Simulation summary

Calculations on monoclinic Ba2MnFeO6 (space group Cc) with r²SCAN+U yield a max. atomic moment of 3.31 μB, a saturation magnetic polarisation J_s of 0.00 T and a FM stabilisation energy against the most favourable competing order of -21 meV per magnetic atom.
When LiMnAs (P4/nmm) is measured, the ordered moment is 3.72 μB (for Mn, at 1.6 K, by neutron diffraction, on a powder). Calculations on LiMnAs (space group P4/nmm) with r2SCAN meta-GGA yield a max. atomic moment of 4.03 μB, a saturation magnetic polarisation J_s of 0.00 T and a FM stabilisation energy against the most favourable competing order of -421 meV per magnetic atom.
Calculations on tetragonal Na2FeAgAs2 (space group P-4m2) with r2SCAN meta-GGA yield a max. atomic moment of 3.34 μB, a saturation magnetic polarisation J_s of 0.00 T and a FM stabilisation energy against the most favourable competing order of -252 meV per magnetic atom.
With r²SCAN+U, we obtain for Pb2MnReO6 (space group P2/c) a max. atomic moment of 4.20 μB, a saturation magnetic polarisation J_s of 0.00 T and a FM stabilisation energy against the most favourable competing order of -23 meV per magnetic atom.
In the lab, LiMnPO4 (Pnma) shows an ordered moment of 5.2 μB (olivine, for Mn, neutron diffraction). Calculations on lithiophilite (lithium manganese phosphate) with r2SCAN meta-GGA yield a max. atomic moment of 4.20 μB, a saturation magnetic polarisation J_s of 0.00 T and a FM stabilisation energy against the most favourable competing order of -20.9 meV per magnetic atom.
Calculations on tetragonal Ti4FeSi3 (space group I4/mcm) with r2SCAN meta-GGA yield a max. atomic moment of 2.13 μB, a saturation magnetic polarisation J_s of 0.11 T, an absolute spin polarisation at the Fermi level of 4 % and a FM stabilisation energy against the most favourable competing order of 14.2 meV per magnetic atom.
With r²SCAN+rVV10, we obtain for MnSnO4 (space group Pnc2) a max. atomic moment of 2.46 μB, a saturation magnetic polarisation J_s of 0.00 T and a FM stabilisation energy against the most favourable competing order of -11 meV per magnetic atom.
With r2SCAN meta-GGA, we obtain for tetragonal Sc2TiFeRu4 (space group I41/amd) a max. atomic moment of 3.32 μB, a saturation magnetic polarisation J_s of 0.00 T, an absolute spin polarisation at the Fermi level of 0.0 % and a FM stabilisation energy against the most favourable competing order of -5 meV per magnetic atom.
Calculations on trigonal Co2As2O7 (cobalt pyroarsenate) (space group P-31m) with PBE+U yield a max. atomic moment of 2.59 μB, a saturation magnetic polarisation J_s of 0.00 T and a FM stabilisation energy against the most favourable competing order of -9 meV per magnetic atom.
With DFT (PBE), we obtain for trigonal Eu2H2Se (space group P-3m1) a max. atomic moment of 6.52 μB, a saturation magnetic polarisation J_s of 1.62 T, an absolute spin polarisation at the Fermi level of 100 % and a FM stabilisation energy against the most favourable competing order of 25 meV per magnetic atom.
With r2SCAN meta-GGA, we obtain for tetragonal PaTiAsH (space group P4/nmm) (remark: the magnetic order is undecided) a max. atomic moment of 0.87 μB, a saturation magnetic polarisation J_s of 0.30 T, an absolute spin polarisation at the Fermi level of 48 % and a FM stabilisation energy against the most favourable competing order of -1 meV per magnetic atom.
Calculations on tetragonal SrMn2P2F (space group I4/mmm) with r2SCAN meta-GGA yield a max. atomic moment of 3.60 μB, a saturation magnetic polarisation J_s of 0.00 T, an absolute spin polarisation at the Fermi level of 0.0 % and a FM stabilisation energy against the most favourable competing order of -431 meV per magnetic atom.
Calculations on cubic Li4FeF7 (space group F-43m) with r²SCAN+U yield a max. atomic moment of 4.13 μB, a saturation magnetic polarisation J_s of 0.00 T and a FM stabilisation energy against the most favourable competing order of -1 meV per magnetic atom.
Measurements on Mn0.5Cr0.5O2 (alloy, orthorhombically distorted rutile, CaCl2 type, Pnnm) find a saturation moment per atom of 0.107 μB. With r²SCAN+rVV10, we obtain for MnCrO4 (space group P21/c) a max. atomic moment of 2.43 μB, a saturation magnetic polarisation J_s of 0.00 T and a FM stabilisation energy against the most favourable competing order of -1 meV per magnetic atom.
Calculations on tetragonal Ni2InOF5 (space group I41md) with r²SCAN+U yield a max. atomic moment of 1.76 μB, a saturation magnetic polarisation J_s of 0.00 T and a FM stabilisation energy against the most favourable competing order of -13 meV per magnetic atom.
Calculations on RbMn2CrO6 (space group C2/m) with r2SCAN meta-GGA yield a max. atomic moment of 2.50 μB, a saturation magnetic polarisation J_s of 0.00 T, an absolute spin polarisation at the Fermi level of 0.0 % and a FM stabilisation energy against the most favourable competing order of -30 meV per magnetic atom.
Calculations on Cs5GdS4 (space group P42/nmc) with DFT (PBE) yield a max. atomic moment of 6.89 μB, a saturation magnetic polarisation J_s of 0.18 T and a FM stabilisation energy against the most favourable competing order of 0.0 meV per magnetic atom.
With r²SCAN+U+rVV10, we obtain for tetragonal Mn4NCl5 (space group I-4) a max. atomic moment of 3.91 μB, a saturation magnetic polarisation J_s of 0.00 T and a FM stabilisation energy against the most favourable competing order of -77 meV per magnetic atom.
When Fe3NiN (Pm-3m) is measured, the saturation moment per atom is 1.43 μB (powder). Calculations on Fe3NiN (space group Pm-3m) with DFT (PBE) yield a max. atomic moment of 2.21 μB, a saturation magnetic polarisation J_s of 1.73 T, an absolute spin polarisation at the Fermi level of 60 % and a FM stabilisation energy against the most favourable competing order of 75 meV per magnetic atom.
Calculations on Fe2MnGa (space group I4/mmm) with r2SCAN meta-GGA yield a max. atomic moment of 3.50 μB and an absolute spin polarisation at the Fermi level of 0.0 %.
With r²SCAN+U+rVV10, we obtain for monoclinic Mn2Ge3O8 (space group C2/m) a max. atomic moment of 4.18 μB, a saturation magnetic polarisation J_s of 0.00 T and a FM stabilisation energy against the most favourable competing order of -3 meV per magnetic atom.
Calculations on monoclinic Ag5Fe3Al2S10 (space group Pm) with r2SCAN meta-GGA yield a max. atomic moment of 3.45 μB and a FM stabilisation energy against the most favourable competing order of -379 meV per magnetic atom.
With r2SCAN meta-GGA, we obtain for GdRe4GeB (space group Cmmm) a max. atomic moment of 7.04 μB, a saturation magnetic polarisation J_s of 0.00 T, an absolute spin polarisation at the Fermi level of 6 % and a FM stabilisation energy against the most favourable competing order of -1 meV per magnetic atom.
Calculations on Gd3AlO6 (space group Cmc21) with r2SCAN meta-GGA (remark: the magnetic order is undecided) yield a max. atomic moment of 6.86 μB, a saturation magnetic polarisation J_s of 0.00 T and a FM stabilisation energy against the most favourable competing order of -3 meV per magnetic atom.
Calculations on cubic FeZrF6 with r2SCAN meta-GGA yield a max. atomic moment of 3.48 μB and a saturation magnetic polarisation J_s of 0.00 T.
With DFT (PBE), we obtain for rhombohedral Co2(OH)3Br (cobalt hydroxybromide) (space group R-3m) a max. atomic moment of 2.49 μB, a saturation magnetic polarisation J_s of 0.00 T and a FM stabilisation energy against the most favourable competing order of -25 meV per magnetic atom.
When EuPdPb (Pnma) is measured, the saturation moment per atom is 2.133 μB (powder, in a saturating field, 3 K, vibrating sample magnetometry at 80 kOe). With DFT (PBE), we obtain for EuPdPb (space group Pnma) a max. atomic moment of 6.74 μB, a saturation magnetic polarisation J_s of 1.07 T, an absolute spin polarisation at the Fermi level of 40 % and a FM stabilisation energy against the most favourable competing order of 0.0 meV per magnetic atom.
Calculations on scheelite gadolinium vanadate with r2SCAN meta-GGA yield a max. atomic moment of 6.89 μB, a saturation magnetic polarisation J_s of 0.00 T and a FM stabilisation energy against the most favourable competing order of -1 meV per magnetic atom.
With r2SCAN meta-GGA, we obtain for monoclinic V6S5Cl2 (space group Cm) a max. atomic moment of 2.32 μB, a saturation magnetic polarisation J_s of 0.00 T and a FM stabilisation energy against the most favourable competing order of -302 meV per magnetic atom.
Calculations on tetragonal UTiSi (space group P4/nmm) with r²SCAN+rVV10 (remark: the magnetic order is undecided) yield a max. atomic moment of 2.46 μB, a saturation magnetic polarisation J_s of 0.53 T, an absolute spin polarisation at the Fermi level of 65 % and a FM stabilisation energy against the most favourable competing order of 2.3 meV per magnetic atom.
Calculations on hexagonal UIr2Zn3 (space group P6/mmm) with DFT (PBE) yield a max. atomic moment of 1.62 μB, a saturation magnetic polarisation J_s of 0.21 T, an absolute spin polarisation at the Fermi level of 51 % and a FM stabilisation energy against the most favourable competing order of 20 meV per magnetic atom.
Calculations on tetragonal K2FeAuF6 (space group I4/mmm) with r²SCAN+U yield a max. atomic moment of 4.02 μB, a saturation magnetic polarisation J_s of 0.00 T and a FM stabilisation energy against the most favourable competing order of -17.7 meV per magnetic atom.